Ba2OsBiO6 in #148, Cl atom occupying an O lattice site (ClO), 1 of 18 replaced / DFT (r2SCAN) (remark: not the ground state) / substitution energy 2.09 eV
In3GaSe3S in #26 / PET-OMat-S+D3(BJ) (machine-learned potential) / formation energy -0.52 eV per atom
Cs2PoAt6 in #225 / DFT (r2SCAN) (remark: doubtful) / hole mass (harmonic mean over directions) 0.749 m_e
SrNi2Si(100) surface in #59, 7.9 Å thick film / r²SCAN+rVV10 (remark: doubtful) / density of states within about 0.2 eV of the Fermi level 0.485 states/eV per atom
Ti2MoMn3(110) surface in #123, 6.2 Å thick film / DFT (r2SCAN) (remark: doubtful) / magnetic moment 0.78 μB per atom
ordered MgS0.8Se0.2 in #139 / SG4 / static dielectric constant 15.3
HfSnS3Se in #44 / TASK (remark: doubtful) / hole mass (harmonic mean over directions) 0.483 m_e
Ag3Cu4(010) surface in #8, 4.1 Å thick film / EAM (force field) / surface energy 1.25 J/m²
Zr2In(11-20) surface in #194, 10.0 Å thick film / vdW-DF3-opt1 / density of states within about 0.2 eV of the Fermi level 1.226 states/eV per atom
Hf3Co2Zn3 in #189 / vdW-DF3-opt1 / calculated band gap 0.00 eV
AgCu2Cl4 in P-42m, Zn substituting for Cu, 1 in 8 / hybrid DFT (HSE06) (remark: doubtful: it includes the strain energy of another functional's geometry) / substitution energy -2.49 eV
Pd5HgP in P4/mmm, neutral Pd vacancy (12-fold site), 28-atom cell / r²SCAN+SOC / density of states within about 0.4 eV of the Fermi level 0.382 states/eV per atom
TaFeGe(11-20) surface in #186, 8.1 Å thick film / DFT-PBEsol (remark: doubtful) / magnetic moment 0.26 μB per atom
Cs2InBr5 in #123 / PBEsol+D3 / formation energy -1.83 eV per atom
BaSrCoWO6 in #216, neutral missing Ba atom (VBa), 40-site supercell / DFT (LDA) (remark: not the ground state) / density of states within about 0.4 eV of the Fermi level 0.387 states/eV per atom / spin polarisation near the Fermi level -75.80 % / net spin moment of the cell 13.97 μB / largest spin moment on one atom 2.712 μB
corundum-type Ga2O3, Ni atom occupying a Ga lattice site (NiGa), 1 of 28 replaced / r²SCAN+rVV10 / net spin moment of the cell 3 μB / largest spin moment on one atom 2.028 μB
Zn3S2Se in #115, Te atom occupying a Se lattice site (TeSe), 1 of 8 replaced / r²SCAN+D3(BJ) (remark: doubtful: it includes the strain energy of another functional's geometry) / substitution energy 0.93 eV
FePS in P21/c / N12-SX / calculated widest gap near the Fermi level 1.416 eV / calculated gap between filled and empty levels 1.416 eV; vs observed: band gap = 0.25 eV (arsenopyrite type, ceramic, thermal gap, from resistivity above 500 K, resistivity vs temperature)
Heusler TiFe2Ga, neutral Ga-on-Ti antisite defect (GaTi), 32-atom supercell, referenced to the pure elements / PET-OMat-S (machine-learned potential) / formation energy 1.00 eV
TiCo in #71 / DFT (r2SCAN) / volume 13.0 Å³ per atom
SmPtSn in #189, neutral missing Pt atom (VPt) (next to 3 Sm and 6 Sn), 27-site supercell / DFT-PBEsol / mean outward shift of the defect site's first shell of neighbours -0.054 Å / largest shift of a host atom 0.099 Å
Co3Ga2Al in #123 / DFT-PBEsol / elastic constant C33 275.0 GPa / elastic constant C44 132.6 GPa / Poisson's ratio (Hill average) 0.299 / longitudinal speed of sound in a polycrystal 6.213 km/s / transverse speed of sound in a polycrystal 3.324 km/s / elastic Debye temperature 491.4 K
Al3PAs2 in #6, neutral P-on-Al antisite defect (PAl) (site 3 of 6), 48-atom supercell, referenced to the pure elements / DFT-PBEsol / formation energy 2.64 eV
FePO4 in P-1 / r²SCAN+rVV10 / largest spin moment on one atom 3.971 μB; vs observed: FePO4 (Pnma): ordered moment = 4.15 μB (for Fe, at 2 K, by neutron diffraction, on a powder)
CdO, (110) thin film, t ≈ 11 Å, outermost Cd atoms replaced with Hg / DFT-PBEsol / mean distance to the nearest neighbour 2.207 Å / height between the outermost atoms 8.795 Å / distance from a replaced site to the nearest atom of the rest of the film 2.350 Å
Ag3Pd3InSb in #44 / r²SCAN+SOC (remark: doubtful: it includes the strain energy of another functional's geometry) / formation energy -0.20 eV per atom
Pt3Ag2 in #1, Li atom occupying an Ag lattice site (LiAg) (site 3 of 4), 1 of 12 replaced / DFT (r2SCAN) / lattice constant a 4.887 Å / lattice constant b 4.878 Å / lattice constant c 7.435 Å / mean distance from the doped site to its 12 nearest neighbours 2.787 Å / change in volume per atom -0.900 %
YPd3S4 in #223, Br atom occupying a S lattice site (BrS), 1 of 16 replaced / MACE-MPA-0 (machine-learned potential) / substitution energy 0.50 eV
KBr3 in R-3m, Cl substituting for Br (2-fold site), 1 in 24 / DFT (r2SCAN) / substitution energy 0.24 eV
NbNi2Al in #194, Zn atom occupying an Al lattice site (ZnAl), 1 of 8 replaced / HSEsol (remark: doubtful: the average over energy may be far from the value at the Fermi level itself, and can even change the other way) / density of states within about 0.4 eV of the Fermi level 0.335 states/eV per atom
ilmenite-type ZnSnO3 in R-3, Ta substituting for Sn, 1 in 8 / hybrid DFT (HSE06) / calculated widest gap near the Fermi level 3.229 eV / calculated gap between filled and empty levels 0.000 eV; vs observed: undoped ZnSnO3 (R-3): optical gap = 3.7 eV (at an unstated temperature, by optical absorption)
MgLa2P2(100) surface in #127, 11.5 Å thick film / hybrid DFT (HSE06) / calculated band gap 0.00 eV